DFT results

* BaLa₂NbN₄ (Cmcm): DFT (r2SCAN) G 41.0 GPa, modulus of elasticity 109 GPa, Poisson coefficient 0.32, mass per unit volume 6.24 g/cm^3, bulk modulus of elasticity 103 GPa, universal elastic anisotropy index 0.57
* β-BiF₃: DFT (r2SCAN) G 33.5 GPa, modulus of elasticity 85.0 GPa, Poisson coefficient 0.27, mass per unit volume 7.94 g/cm^3, bulk modulus of elasticity 41.1 GPa, universal elastic anisotropy index 3.8; vs expt.: BiF3 (phase not stated): density = 8.3 g/cm³
* C₁₂H₉ClMnN₈ (P1̄): r²SCAN+rVV10 G 4.1 GPa, modulus of elasticity 11.0 GPa, Poisson coefficient 0.34, mass per unit volume 1.73 g/cm^3, bulk modulus of elasticity 9.3 GPa, universal elastic anisotropy index 4.7
* Pr₂CuO₄ (Cmce): DFT (r2SCAN) G 65.3 GPa, modulus of elasticity 170 GPa, Poisson coefficient 0.30, mass per unit volume 7.30 g/cm^3, bulk modulus of elasticity 138 GPa, universal elastic anisotropy index 0.62; vs expt.: Pr2CuO4 (I4/mmm): bulk modulus = 165 GPa (powder, 30 K, X-ray diffraction under pressure)
* Ho4RhCd (F-43m): DFT (r2SCAN) G 29.2 GPa, modulus of elasticity 76.1 GPa, Poisson coefficient 0.30, mass per unit volume 9.55 g/cm^3, bulk modulus of elasticity 64.3 GPa, universal elastic anisotropy index 0.02
* YOsB₂ (Pnma): DFT (r2SCAN) G 136 GPa, modulus of elasticity 338 GPa, Poisson coefficient 0.24, mass per unit volume 10 g/cm^3, bulk modulus of elasticity 214 GPa, universal elastic anisotropy index 0.22
* Ag₃WO₃F₃ (R3): DFT (r2SCAN) G 9.4 GPa, modulus of elasticity 26.7 GPa, Poisson coefficient 0.42, mass per unit volume 7.25 g/cm^3, bulk modulus of elasticity 51.2 GPa, universal elastic anisotropy index 2.1
* Ti₅Te₈ (C2/m): r²SCAN+rVV10 G 35.2 GPa, modulus of elasticity 85.8 GPa, Poisson coefficient 0.22, mass per unit volume 6.26 g/cm^3, bulk modulus of elasticity 51.0 GPa, universal elastic anisotropy index 0.30